First-principles data

rock-salt LaAs in Fm-3m by GGA-PBEsol -> theoretical bandgap 0.00 eV
AgGeSb in F-43m, on the lattice of AgSnSb by HSE06 -> theoretical bandgap 0.00 eV
KRbSnCl6 in #156 by GGA-PBEsol -> theoretical bandgap 2.45 eV
KGeO2H in #63 by evGW0@r²SCAN -> theoretical bandgap 6.98 eV
Sn2PtS4Se2 in #12 by HSE06+D3(BJ) -> theoretical bandgap 1.15 eV
Cu2NiSiO4 in #10, uniaxial strain ∥ [001]: +1.6%, transverse dimensions constant by evGW0@r²SCAN -> theoretical bandgap 2.64 eV
ordered Ba0.5Sr1.5MgAs2 in #8 by r²SCAN -> theoretical bandgap 1.49 eV
CaPdNiP2 in I-4m2, +1.2% uniaxial strain along [001] by rSCAN -> theoretical bandgap 0.00 eV
LiRhS2 in P-3m1 by GGA-PBEsol -> theoretical bandgap 0.77 eV
Ca3Ti2O7 in #139 by RS-DDH -> theoretical bandgap 3.80 eV [experimental value: Ca3Ti2O7 (Cmc21): band gap = 3.94 eV (single crystal, 300 K, optical absorption)]
B20 cobalt monosilicide, uniaxial strain ε = +1.2% along [110] by r²SCAN -> theoretical bandgap 0.00 eV
CaLa2Te3 in P-3m1, +3.6% shear strain between [0001] and [1-100] by r²SCAN+SOC -> theoretical bandgap 0.00 eV
RbF2 in #139, uniaxial strain ∥ [100]: +3%, transverse dimensions constant by HSE06 -> theoretical bandgap 0.00 eV
Hf3NbCN3 in #123 by HSE06 -> theoretical bandgap 0.00 eV
sulvanite-type copper vanadium telluride by AM05 -> theoretical bandgap 0.54 eV
stannite Ag2CdGeSe4 in I-42m by ωB97X -> theoretical bandgap 4.94 eV